DFT results

ordered Ba0.5Sr0.5F2 [Fd-3m, cubic]
functional: r2SCAN+rVV10
remark: doubtful: it includes the strain energy of another functional's geometry
energy relative to the R-3m ordering: 0.280 meV per atom

La2CoAlO6 [P4/mmm]
functional: r2SCAN meta-GGA
remark: doubtful: it includes the strain energy of another functional's geometry
formation energy: -2.99 eV atom⁻¹

Cr2O3S3 [Cmmm, orthorhombic]
functional: DFT (PBEsol)
formation energy: -0.73 eV atom⁻¹

YTaC2 [R-3m]
functional: DFT (PBE)
theoretical energy band gap: 0.00 eV

InGa3Al2N6 [P-4m2], +3% biaxial strain in the (001) plane, other dimensions held
functional: DFT (PBE)
mean nearest-neighbour (NN) spacing: 2.000 Å
shortest Ga–X distance (X in the first shell): 2.009 Å
largest Ga–ligand distance in the first coordination shell: 2.023 Å

tetragonal CsO2, ε_biax = -1% in the (001) plane
functional: DFT-LDA
lowest Γ-point phonon frequency excluding acoustic modes (imaginary reported as negative): 165.7 cm⁻¹

GaInO4Zn [R3m, rhombohedral], ε_biax = -1.6% in the (0001) plane
functional: DFT (PBE)
unit cell dimension a: 3.302 Å
lattice parameter c: 26.50 Å
mass per unit volume: 6.249 g/cm^3
mean nearest-neighbour (NN) spacing: 2.001 Å
shortest Zn–X distance (X in the first shell): 1.991 Å
largest Zn–ligand distance in the first coordination shell: 2.005 Å
experiment: GaInO4Zn (amorphous): density = 5.9 g/cm³ (film, X-ray reflectivity)

BiLi4Nb2O12Ta [R3, rhombohedral], uniaxial strain ε = +3% along [0001]
functional: PBE0@PBE
theoretical smallest valence-to-conduction band gap at the same k-point: 4.262 eV

SeO2 [Pmc21], +1% biaxial strain in the (001) plane
functional: PBE+D3(BJ)
conduction-band effective mass: 0.96 m₀

wurtzite AlN
functional: DFT-LDA
Hill shear modulus: 128.2 GPa
VRH-averaged elastic modulus E: 317.7 GPa
elastic stiffness constant C11: 393.9 GPa
elastic stiffness constant C12: 133.1 GPa
elastic stiffness constant C13: 102.5 GPa
experiment: shear modulus = 130 GPa, Young's modulus = 350 GPa (hexagonal, ceramic), C11 = 410 GPa (wurtzite, 300 K), C12 = 149 GPa, C13 = 98.9 GPa (single crystal, 300 K)

BiSbTe3 [Pmc21], +1.6% biaxial strain in the (001) plane, other dimensions held
functional: PBE+D3(BJ)
conduction-band effective mass: 0.10 m₀

CsCuF5Mn [Imma, orthorhombic]
functional: PBE+U
volume: 17.4 Å3/atom